Calculated properties

## ordered Hf$_{0.25}$Zr$_{0.25}$Ti$_{0.5}$Si (Pm)
DFT (PBEsol) results
formation enthalpy: -0.9 eV per atom

## scandium barium bismuth oxide ScBa$_{2}$BiO$_{6}$ (P4/mmm)
DFT (r2SCAN) results
formation enthalpy: -2.7 eV per atom

## tetragonal WO$_{3}$ (P4/nmm), +1.5% shear strain between [001] and [110]
GLLB-SC results
calculated bandgap: 2.1 eV
lab value: unstrained WO3 (P21/c): band gap 2.8 eV (approximate)

## Cu2CN2 (I4/mmm), -2.25% biaxial strain in the (100) plane, other dimensions held
WC results
E(ε) − E(0): 12.94 meV/atom
mean biaxial stress (tension positive): -7.270 GPa

## strontium tantalum niobium oxide SrTaNb$_{2}$O$_{6}$ (Amm2), -3% biaxial strain in the (100) plane, other dimensions held
DFT (PBEsol) results
DOS within ~0.2 eV of E$_{F}$: 0.402 states/eV per atom

## MgGe2TiTe5 (P3m1), +0.75% shear strain between [1-100] and [0001]
rev-vdW-DF2 results
DOS within ~0.2 eV of E$_{F}$: 0.411 states/eV per atom
DOS spin polarization near E$_{F}$: 31.86 %
largest on-site spin moment: 0.246 μ_B
E(ε) − E(0): 0.036 meV/atom
shearing stress (τ): 0.061 GPa

## scandium aluminum nitride Sc$_{5}$AlN$_{6}$ (C2/m), +0.5% uniaxial strain along [100]
DFT (PBE) results
remark: doubtful: the gap is so narrow that the bands may be inverted
direction-averaged hole mass m$_{h}$ (harmonic mean): 0.382 mₑ

## TiNbCN (R3m)
PET-OMAD-S (machine-learned potential) results
cell volume per atom: 10 Å^3/atom

## YScSi$_{2}$O$_{7}$ (C2), +1% biaxial strain in the (001) plane, other dimensions held
PET-OMAD-S (machine-learned potential) results
E(ε) − E(0): 2.494 meV/atom
mean biaxial stress (tension positive): 3.236 GPa

## ordered InSe$_{0.5}$S$_{0.5}$ (P$\bar{6}$m2), +1.5% biaxial strain in the (0001) plane, other dimensions held
PBE+D3(BJ) results
average nearest-neighbor distance: 2.613 Å
shortest bond length from S to its first coordination sphere: 2.569 Å
maximum first-shell bond length around sulfur: 2.569 Å

## WC-type MoN (P-6m2)
DFT (PBE) results
cell volume per atom: 10 Å^3/atom
lab value: MoN (P63mc): volume 10.01 Å³/atom (diffraction)

## cubic InN, -1.5% biaxial strain in the (001) plane
DFT-LDA results
E(ε) − E(0): 3.103 meV/atom
mean biaxial stress (tension positive): -2.217 GPa

## Na$_{2}$Ta$_{2}$O$_{3}$S$_{3}$ (R3)
DFT (PBE) results
remark: doubtful
average electron effective mass: 0.79 mₑ

## SbP$_{4}$TaO$_{10}$ (Pc), -0.5% biaxial strain in the (010) plane
DFT (PBE) results
average electron effective mass: 2.05 mₑ

## ordered Hf$_{0.2}$Ti$_{0.8}$N (R$\bar{3}$m), -2% biaxial strain in the (0001) plane
DFT (PBEsol) results
out-of-plane strain ε$_{⊥}$ for the (0001) orientation: 1.593 %

## Ba2GaSbO6 (P4/mmm)
DFT-LDA results
calculated bandgap: 0.0 eV

## Si$_{3}$C$_{5}$ (P$\bar{4}$3m), -0.75% biaxial strain in the (001) plane
PBE+D3 results
E(ε) − E(0): 1.719 meV/atom
mean biaxial stress (tension positive): -4.049 GPa

## ordered Zr$_{5}$Al$_{0.5}$Ga$_{0.5}$Si$_{3}$ (P$\bar{3}$1m)
DFT (r2SCAN) results
mass per unit volume: 5.865 g/cc
average nearest-neighbor distance: 2.755 Å
lattice parameter a: 8.240 Å
c-axis lattice parameter: 5.670 Å
average distance from the Si site to its 9 nearest neighbors: 2.900 Å

## MgGeN$_{2}$ (P2$_{1}$/c), +1% biaxial strain in the (010) plane
DFT (PBE) results
remark: doubtful
direction-averaged hole mass m$_{h}$ (harmonic mean): 0.880 mₑ

## LaScTa2O8 (Cm), biaxially strained by +0.75% in the (001) plane
MACE-MPA-0+D3(BJ) (machine-learned potential) results
cell volume per atom: 14 Å^3/atom

## cubic LaAlO$_{3}$ (Pm$\bar{3}$m), -1.5% uniaxial strain along [111]
DFT (PBEsol) results
frequency of the lowest Γ-point optical mode (negative values denote imaginary frequencies): 150.9 cm⁻¹

## ordered WZrSe$_{3.5}$Te$_{0.5}$ (P3m1)
GFN1-xTB (tight binding) results
remark: doubtful: it relaxed to a cell whose proportions differ from the given one's by over 8%; without LO-TO splitting
ω$_{max}$(Γ): 271 cm⁻¹

## Mg-Ta compound Mg$_{7}$Ta (Fm$\bar{3}$m)
DFT (PBE) results
remark: doubtful
DOS within ~0.2 eV of E$_{F}$: 0.395 states/eV per atom

## ordered ZnS$_{0.75}$Se$_{0.25}$ (Pm), +1.5% uniaxial strain along [001]
DFT (PBEsol) results
cell volume per atom: 20 Å^3/atom